{"formula": "ordered YIn0.5Ga0.5O3", "sg": "P-6m2", "case": "+1% uniaxial strain along [11-20]", "xc": "DFT (PBEsol)", "calculated min. direct gap [eV]": 2.643}
{"formula": "NaCl-type barium sulfide", "measured": "smallest direct gap 3.94 eV (NaCl structure, 2 K, at X)", "xc": "B3LYP", "calculated min. direct gap [eV]": 3.758}
{"formula": "antifluorite Rb2S", "sg": "Fm-3m", "case": "at 2 GPa", "xc": "DFT (PBEsol)", "calculated min. direct gap [eV]": 2.748}
{"formula": "LiCaHSnO4", "sg": "P2_1", "xc": "PBE+D3(BJ)", "calculated min. direct gap [eV]": 2.916}
{"formula": "CdSeO3", "sg": "Pnma", "xc": "DFT (PBE)", "calculated min. direct gap [eV]": 3.143}
{"formula": "In5Cl9", "sg": "R-3c", "case": "-1.2% biaxial strain in the (0001) plane", "xc": "hybrid DFT (HSE06)", "remark": "doubtful: the k-points may have missed a band edge, or a crossing of bands", "calculated min. direct gap [eV]": 3.689}
{"formula": "alpha-tungsten trioxide", "sg": "P4/ncc", "measured": "WO3 (P21/c): smallest direct gap 3.5 eV (direct optical gap, photoelectrochemical)", "xc": "DFT (r2SCAN)", "calculated min. direct gap [eV]": 1.083}
{"formula": "ordered Ga0.5Al0.5P0.25As0.75", "sg": "Cm", "case": "-2% uniaxial strain along [100]", "xc": "HSE06@PBE", "calculated min. direct gap [eV]": 1.643}
{"formula": "ordered Ca0.5Sr0.5TiO3", "sg": "Pmm2", "case": "+2.25% uniaxial strain along [100]", "xc": "PBE+U", "calculated min. direct gap [eV]": 2.603}
{"formula": "ordered InP0.5As0.5", "sg": "Cm", "xc": "AM05", "remark": "doubtful: the gap is so narrow that the bands may be crossed or inverted", "calculated min. direct gap [eV]": 0.093}
{"formula": "Ti3SnO8", "sg": "C2/m", "case": "-1.2% biaxial strain in the (001) plane", "xc": "DFT-LDA", "calculated min. direct gap [eV]": 1.700}
{"formula": "ordered Sn0.25Ge0.75O2", "sg": "Immm", "case": "+1.6% uniaxial strain along [010], other dimensions held", "xc": "HSE06@PBE", "calculated min. direct gap [eV]": 2.812}
{"formula": "hexagonal cadmium sulfide", "case": "started as wurtzite", "measured": "band gap 2.58 eV (at 1.3 K)", "xc": "HSE06@PBE", "calculated min. direct gap [eV]": 2.044}
{"formula": "ordered Sc0.25In0.75N", "sg": "P3m1", "case": "-1.6% biaxial strain in the (0001) plane", "xc": "hybrid DFT (HSE06)", "calculated min. direct gap [eV]": 1.603}
{"formula": "Na2In2GeS6", "sg": "Cc", "case": "+1.6% uniaxial strain along [001]", "measured": "unstrained Na2In2GeS6 (Cc): band gap 3.17 eV (powder, 298 K, UV-vis diffuse reflectance)", "xc": "HSE06@PBE", "calculated min. direct gap [eV]": 3.356}
{"formula": "KLaSn2O6", "sg": "Pmm2", "xc": "hybrid DFT (HSE06)", "calculated min. direct gap [eV]": 3.210}
{"formula": "PTaO4", "sg": "Cmmm", "xc": "hybrid DFT (HSE06)", "calculated min. direct gap [eV]": 0.989}
{"formula": "CdI2-type hafnium disulfide", "case": "+3% biaxial strain in the (0001) plane, other dimensions held", "xc": "PBE+D3(BJ)", "calculated min. direct gap [eV]": 1.743}
{"formula": "ordered In0.5Ga0.5P", "sg": "Pmn2_1", "case": "-2.25% biaxial strain in the (001) plane, other dimensions held", "measured": "unstrained In0.5Ga0.5P (alloy, F-43m): band gap 1.9 eV (295 K)", "xc": "DFT (PBE)", "calculated min. direct gap [eV]": 1.055}
{"formula": "ordered Mg0.5Cd0.5Se", "sg": "R3m", "case": "on the lattice of MgZnSe2", "xc": "DFT (r2SCAN)", "calculated min. direct gap [eV]": 2.328}
{"formula": "zincblende copper(I) chloride", "measured": "band gap 3.35 eV", "xc": "hybrid DFT (HSE06)", "calculated min. direct gap [eV]": 2.340}
{"formula": "wurtzite MgSe", "sg": "P63mc", "measured": "MgSe (zincblende, F-43m): band gap 4.0 eV", "xc": "HSE03", "calculated min. direct gap [eV]": 3.445}
{"formula": "ordered Sn0.125Si0.875C", "sg": "Pm", "case": "+3% shear strain between [010] and [100]", "xc": "HSE06@PBE", "calculated min. direct gap [eV]": 2.519}
{"formula": "ordered Zr0.5Ti0.5O2", "sg": "I-4m2", "case": "-1% biaxial strain in the (001) plane", "measured": "unstrained Zr0.5Ti0.5O2 (alloy, Pbcn): band gap 3.65 eV (diffuse reflectance at room temperature)", "xc": "DFT (r2SCAN)", "calculated min. direct gap [eV]": 3.002}